First-principles data

| formula | space group | system | functional | remark | result | observed |
|---|---|---|---|---|---|---|
| VMo2S4 | C2/m | - | WC | - | calculated bandgap 0.00 eV | - |
| trigonal AlGa5N5As | P3m1 | - | rev-vdW-DF2 | - | density of states within about 0.4 eV of the Fermi energy 0.132 states/eV per atom | - |
| trigonal Cs2LiCoF6 | P-3m1 | - | r2SCAN meta-GGA | - | largest atomic spin magnetic moment 3.105 μB | - |
| orthorhombic Cu2SnSe2Te | Imm2 | - | DFT-LDA | - | density of states within about 0.2 eV of the Fermi energy 0.090 states/eV per atom | - |
| hexagonal lanthanum tribromide (LaBr3) | P6_3/mmc | - | PBEsol+D3(BJ) | - | ΔHf -2.25 eV atom⁻¹ | LaBr3 (P63/m): formation enthalpy = -907.3 kJ/mol (powder, 298.15 K, solution calorimetry in HCl) |
| trigonal HfZrNbN3 | P3m1 | at the lattice parameters of HfTiNbN3 | r2SCAN meta-GGA | - | calculated bandgap 0.00 eV | - |
| Mg4Au3Pb | R-3m | - | DFT (PBEsol) | - | elastic constant C33 87.78 GPa; elastic constant C44 19.63 GPa; VRH Poisson's ratio 0.362; longitudinal acoustic velocity (polycrystalline average) 3.209 km s⁻¹; S-wave velocity of the polycrystalline material 1.491 km s⁻¹; Debye temperature from elastic constants 187.4 K | - |
| monoclinic ordered CsI1.5Br0.5 | C2/m | - | DFT (PBEsol) | - | ΔHf -1.24 eV atom⁻¹ | - |
| trigonal TlNiInF6 | P312 | - | CHGNet 0.3.0 (machine-learned potential) | without LO-TO splitting | highest-frequency Γ mode without LO–TO splitting 456 cm⁻¹ | - |
| orthorhombic MnNiSeS | Pmm2 | -1% uniaxial strain parallel to [010] | PBEsol+DMFT | - | maximum PM-phase persistent d-shell moment 1.331 μB; instantaneous d-shell moment (maximum over sites) 2.456 μB; ratio of the quasiparticle effective mass to the band mass 2.083 | - |
| rhombohedral RbScSSe | R3m | at the lattice parameters of KScSSe | r2SCAN meta-GGA | - | incompressibility 62 GPa | - |
| Ti3Co3GeSi2 | P-6 | +3% uniaxial strain along [0001] | r2SCAN meta-GGA | - | cell parameter a 5.983 angstrom; cell length c 3.806 angstrom; volumetric mass density 6.322 g/cm³; average nearest-neighbor distance 2.406 angstrom; minimum first-shell coordination distance d_min of Si 2.296 angstrom; longest Si–neighbour distance in the first coordination sphere 2.622 angstrom | - |
| tetragonal CuNi2In | I-4m2 | - | rMS-RPBEl | - | cell volume per atom 13.0 Å^3/atom | - |
| BaPb2Te2Se | Immm | - | AK13 | doubtful | hole eff. mass (directional harmonic avg.) 0.299 m₀ | - |
| monoclinic CuSnCl3 | Pm | - | r2SCAN meta-GGA | - | cell volume per atom 27.4 Å^3/atom | - |
| orthorhombic La2AsSe | Fmmm | - | PET-OMat-S (machine-learned potential) | - | ΔHf -1.83 eV atom⁻¹ | - |
| Ti5Co3 | P4/mmm | at 3 GPa | r2SCAN meta-GGA | - | cell volume per atom 13.9 Å^3/atom | - |
| MnFePtNi5 | Amm2 | +3% uniaxial strain along [100] | r2SCAN meta-GGA | - | total magnetic moment per atom 1.35 μB per atom | - |
| trigonal Sr2In6Ge | P-3m1 | - | WC | - | calculated bandgap 0.00 eV | - |
| hexagonal SrMgGa4 | P6/mmm | - | SCAN+rVV10 | - | cell volume per atom 21.0 Å^3/atom | - |
| HfV2SiC4 | P3m1 | at 8 GPa | r2SCAN meta-GGA | - | cell parameter a 3.292 angstrom; cell length c 9.897 angstrom; volumetric mass density 6.375 g/cm³; average nearest-neighbor distance 1.919 angstrom; minimum first-shell coordination distance d_min of Si 1.821 angstrom; longest Si–neighbour distance in the first coordination sphere 1.974 angstrom | - |
| monoclinic SrCd2Cl6 | C2/m | - | r2SCAN meta-GGA | - | ΔHf -1.79 eV atom⁻¹ | - |
| CsCl-type MnRh | - | UUD spin structure | HSE06 hybrid DFT | - | density of states within about 0.4 eV of the Fermi energy 0.459 states/eV per atom; degree of spin polarisation around EF -2.54 %; largest atomic spin magnetic moment 4.115 μB | MnRh (tetragonal CuAu (L1_0) type, P4/mmm): ordered moment = 2.3 μB (for Mn, 77 K, neutron diffraction) |
| hexagonal ScPdGa | P6_3/mmc | - | DFT (PBEsol) | - | volumetric mass density 7.332 g/cm³; average nearest-neighbor distance 2.666 angstrom; cell parameter a 4.377 angstrom; cell length c 6.037 angstrom; d_min(Pd–any atom) 2.527 angstrom | - |